{"formula": "monoclinic Mo2HfO8", "sg": "C2/c", "xc": "HSE06, on the structure from r2SCANh", "high-frequency dielectric constant (HSE06)": 4.16}
{"formula": "β-K2SO4-type Ba2SiO4", "xc": "HSE06, on the structure from r2SCAN0", "high-frequency dielectric constant (HSE06)": 3.24}
{"formula": "Ba2CaO3", "sg": "P-3m1", "xc": "HSE06, on the structure from r2SCAN", "high-frequency dielectric constant (HSE06)": 3.65}
{"formula": "FeMg2BiO6", "sg": "R3", "xc": "HSE06, on the structure from r2SCAN+U", "high-frequency dielectric constant (HSE06)": 4.31}
{"formula": "jeppeite (Ti6K2O13)", "sg": "C2/m", "xc": "HSE06, on the structure from r2SCANh", "high-frequency dielectric constant (HSE06)": 4.36}
{"formula": "SrZr2O5", "sg": "Cmcm", "xc": "HSE06, on the structure from r2SCAN", "high-frequency dielectric constant (HSE06)": 3.72}
{"formula": "cubic CaF2", "xc": "HSE06, on the structure from r2SCAN", "high-frequency dielectric constant (HSE06)": 2.12, "observed": "electronic permittivity 2.06"}
{"formula": "InZn2CuSe4", "sg": "I-42m", "xc": "HSE06, on the structure from r2SCAN+rVV10", "high-frequency dielectric constant (HSE06)": 6.92}
{"formula": "brownmillerite In2Sr2O5", "sg": "Ima2", "xc": "HSE06, on the structure from r2SCAN", "high-frequency dielectric constant (HSE06)": 3.62}
{"formula": "AlGaN2", "sg": "P3m1", "xc": "HSE06, on the structure from r2SCAN", "high-frequency dielectric constant (HSE06)": 4.61, "observed": "Al0.5Ga0.5N (alloy, P63mc): electronic permittivity 4.4 (film, in the basal plane, infrared ellipsometry)"}
{"formula": "Ba3Gd2O7", "sg": "C2/m", "xc": "HSE06, on the structure from r2SCAN", "high-frequency dielectric constant (HSE06)": 3.55}
{"formula": "Gd2TiO5", "sg": "Pnma", "xc": "HSE06, on the structure from r2SCAN", "high-frequency dielectric constant (HSE06)": 3.95}
{"formula": "BaAu2O4", "sg": "I41/a", "xc": "HSE06, on the structure from r2SCAN", "high-frequency dielectric constant (HSE06)": 5.28}
{"formula": "Nb2LiO5", "sg": "Cmcm", "xc": "HSE06, on the structure from r2SCANh", "high-frequency dielectric constant (HSE06)": 13.57}
{"formula": "Ti2Ba3O7", "sg": "I4/mmm", "xc": "HSE06, on the structure from r2SCANh", "high-frequency dielectric constant (HSE06)": 4.68}
{"formula": "Hf3GeO8", "sg": "I-42m", "xc": "HSE06, on the structure from r2SCAN", "high-frequency dielectric constant (HSE06)": 4.27}